First-principles data

GGA-PBE predicts that TaNb3C4 (P-6m2) (+2.4% biaxial strain in the (0001) plane) has a cell volume per atom of 13.7 Å³/atom. GGA-PBE gives orthorhombic Au2 Ga2 Sr1 Zr1 (No. 44) (at 0.5 GPa) a cell volume per atom of 21.7 Å³/atom. GGA-PBEsol predicts that hexagonal C1 Na6 Te1 (No. 187) has a cell volume per atom of 25.0 Å³/atom. When C1 Si1 (R3m) is measured, the volume is 10.33 Å³/atom (diffraction). GGA-PBE predicts that hexagonal C1 Si1 (No. 194) has a cell volume per atom of 8.5 Å³/atom.